Computed values

CrCo2Ge [Cmmm] / r²SCAN / theoretical electronic band gap: 0.00 eV
Hf2CoSb [P21/m] / HSE / density of states within about 0.4 eV of the Fermi energy: 0.425 states/eV per atom
(1 1 0)-oriented tetragonal PaCl4 surface [I41/amd], slab thickness = 8.8 Å / mTASK / electron affinity (EA): 5.53 eV
monoclinic HfZrS2Se2 [C2/m], nanosheet, 2-layer / rVV10 / ionization potential (IP): 6.00 eV
orthorhombic Zr2I5Cl [Amm2], Te substitutional on I (TeI) (site 2 of 3), 5% Te substitution / v2-sregTM (remark: doubtful) / net spin magnetisation per cell: 0.086 μB / maximum site-projected spin moment: 0.001 μB
(1 1 0)-oriented C54 TiSi2 surface [Fddd], slab thickness = 8.2 Å / rMS-RPBEl / work function φ: 3.80 eV; vs experimental value: TiSi2 (Fddd): work function 4.53 eV (photoemission in ultrahigh vacuum)
cubic Na3TeF [Pm-3m], I substitutional on Te (ITe), substituted fraction x = 1/8 / MS-PBEl (remark: doubtful) / R at 589 nm: 5.473 % / refractive index n (λ = 589 nm): 1.591 / imaginary part of the refractive index at 589 nm: 0.138 / refractive index n (λ = 193 nm): 1.846 / imaginary part of the refractive index at 193 nm: 1.207
monoclinic FrVTe2 [C2/c] / v2-sregTM / maximum site-projected spin moment: 1.935 μB
Sc2In2GaN5 [R3m], neutral Sc vacancy (site 1 of 2), 30-atom cell / GGA-PBEsol (remark: doubtful) / net spin magnetisation per cell: 0.447 μB / maximum site-projected spin moment: 0.054 μB
orthorhombic ZrPdSi [Pnma], Sn substitutional on Pd (SnPd), substituted fraction x = 1/8 / r²SCAN / substitution energy: 2.73 eV
monoclinic ZnN2H4Te [P21], neutral vacant H site (VH) (site 1 of 4), 32-atom simulation cell / optB88-vdW / net spin magnetisation per cell: 1 μB / maximum site-projected spin moment: 0.525 μB
(0 1 0)-oriented orthorhombic HfRh6Al5 surface [Cmmm], slab thickness = 12.6 Å / r2SCAN+SOC / theoretical electronic band gap: 0.00 eV
orthorhombic Nb5CoRu5Pt [Imm2] / HISS / density of states within about 0.4 eV of the Fermi energy: 0.495 states/eV per atom
A15 Ti3Ir / GGA-PBEsol / density of states within about 0.4 eV of the Fermi energy: 1.302 states/eV per atom
(1 1 0)-oriented tetragonal Mg5ZnO6 surface [P-4m2], slab thickness = 11.9 Å / HSE / surface energy σ: 1.05 J/m²
(1 1 0)-oriented tetragonal ScHfIr2 surface [P4/mmm], slab thickness = 11.0 Å / r²SCAN / surface energy σ: 1.95 J/m²
Sb4STe5, nanosheet / HSE / theoretical maximum bandgap in the neighbourhood of the Fermi energy: 1.088 eV / theoretical electronic gap between occupied and empty levels: 1.088 eV
monoclinic HfTaSe2Te2 [C2/m] / HISS / theoretical electronic band gap: 0.00 eV
Hf4Mn2Fe5Co [C2/m] / HISS (remark: doubtful: it includes the strain energy of another functional's geometry) / mixing energy relative to Hf2MnCo3 and Hf2MnFe3 in the R-3m structure: -20.04 meV/atom
monoclinic Fe5Ni6Si [C2/m], neutral vacant Ni site (VNi) (next to 7 Fe, 4 Ni and 1 Si), 24-atom simulation cell / BEEF-vdW / density of states within about 0.4 eV of the Fermi energy: 0.820 states/eV per atom / spin polarization P close to the Fermi level: -41.90 % / net spin magnetisation per cell: 30.45 μB / maximum site-projected spin moment: 2.560 μB
monoclinic Ga2SSeTe [Cm] / r2SCAN+D3(BJ)-ATM+SOC / theoretical electronic band gap: 1.00 eV
(0 1 0)-oriented monoclinic NiPS surface [P21/c], slab thickness = 10.9 Å / HSE12s / ionization potential (IP): 5.94 eV
SrPdTe [I41md], (110) surface, 14.1 Å film / HSE / mean nearest-neighbour distance: 2.834 Å / slab thickness between the outermost nuclei: 13.14 Å / minimum distance between any two atoms: 2.573 Å
orthorhombic Hf2Ti4SiGeO16 [Immm] / HSE / E_onset (α = 10 μm⁻¹): 4.535 eV / R at 589 nm: 14.92 % / refractive index n (λ = 589 nm): 2.259 / imaginary part of the refractive index at 589 nm: 0.000 / refractive index n (λ = 193 nm): 1.926 / imaginary part of the refractive index at 193 nm: 0.866